DFT results

According to PBEsol, LaRh2In2B in P4/mmm (on the lattice of LaCo2In2B) has a lowest optical phonon at the zone centre (negative if imaginary) of 56.18 cm⁻¹.

According to HISS, NaAlO2 in I-42d (on the lattice of NaGaO2) has a lowest optical phonon at the zone centre (negative if imaginary) of 112.5 cm⁻¹.

At the AM05 level, CaNi4SiP2 in P4/mmm, no. 123 shows a density of states within about 0.2 eV of the Fermi level of 0.576 states/eV per atom.

According to HSE06, wolframite-type ScTaO4 (+2% uniaxial strain along [100]) has a calculated band gap of 5.75 eV.

At the r2SCAN level, Heusler MnCo2Si in Fm-3m (-0.5% biaxial strain in the (001) plane) shows a density of 7.699 g/cm³, a mean distance to the nearest neighbour of 2.414 Å, a shortest distance from Mn to its first shell of neighbours of 2.414 Å, a longest distance from Mn to its first shell of neighbours of 2.414 Å and a strain normal to the (001) plane of 0.537 %.

At the HSE06 level, MgZrGa2 in P4/mmm, no. 123 shows a formation energy of -0.50 eV/atom.

At the r2SCAN level, TiMoN in P4/nmm, no. 129 shows a volume of 11.8 Å³/atom.

At the HSE06 level, IrRh in I4_1/amd, no. 141 shows a calculated band gap of 0.00 eV.

At the MACE-MPA-0 (machine-learned potential) level, TaPt5 in C2/m, no. 12 (+3% biaxial strain in the (001) plane) (remark: without LO-TO splitting) shows a highest zone-center phonon frequency of 163 cm-1.

According to PET-OMAD-S (machine-learned potential), α-CuInSe2 has an elastic constant C44 of 29.99 GPa, a Poisson's ratio (Hill average) of 0.350, a longitudinal speed of sound in a polycrystal of 3.871 km/s, a transverse speed of sound in a polycrystal of 1.859 km/s and an elastic Debye temperature of 215.5 K. Measurements on it find a Poisson's ratio of 0.35 (polycrystal, 295 K, from pulse-echo speeds of sound), a longitudinal speed of sound of 3.77 km/s (diamond-like, literature experiment), a transverse speed of sound of 1.982 km/s (polycrystal, 295 K, ultrasonic pulse-echo) and a Debye temperature of 221.9 K (chalcopyrite).

According to rVV10, WV3S6Te2 in P3m1 has a lowest optical phonon at the zone centre (negative if imaginary) of 14.63 cm⁻¹.

At the LDA level, Al3P2As in I-4m2, no. 119 shows a calculated band gap of 1.41 eV.

According to PET-MAD-S 1.6+D3(BJ) (machine-learned potential), AsSeBr in P2_1/m, no. 11 has a formation energy of -0.38 eV/atom.

According to r²SCAN+rVV10, ZnNi4AlP in P4/mmm has a formation energy of -0.44 eV/atom.

At the PBEsol level, CdI2Cl in C2 (remark: doubtful) shows a hole mass (harmonic mean over directions) of 0.821 m_e.

According to PBEsol, ordered Cd0.2Mg0.8S0.4Se0.6 in Imm2, no. 44 has a bulk modulus of 52 GPa.

At the PBEsol level, AgAl4 in I4/mmm shows a volume of 16.2 Å³/atom.

According to LDA, GaSb4P2As3 in Imm2, no. 44 has a density of states within about 0.2 eV of the Fermi level of 0.329 states/eV per atom.

At the LDA level, K3In2Br5 in I4/mmm (+3.38% shear strain between [110] and [001]) shows an energy relative to the unstrained cell of 0.378 meV/atom and a shear stress of 0.109 GPa.

At the HISS level, CdSiF6 in Fm-3m, no. 225 (at 16 GPa) shows a calculated band gap of 9.89 eV.

At the GAM level, Y3RhAl3Ge2 in P-62m, no. 189 shows a formation energy of -0.62 eV/atom.

At the WC level, Ag2SnGeAs2 in P1 shows a density of states within about 0.2 eV of the Fermi level of 0.239 states/eV per atom.

According to r2SCAN, MgZn5S3Se3 in P3m1, no. 156 (+2.4% biaxial strain in the (0001) plane, other dimensions held) (remark: without LO-TO splitting) has a highest zone-center phonon frequency of 347 cm-1.

According to r²SCAN+D3(BJ)-ATM, MgScSi2 in P4/mmm (on the lattice of MgScGe2) has a calculated band gap of 0.00 eV.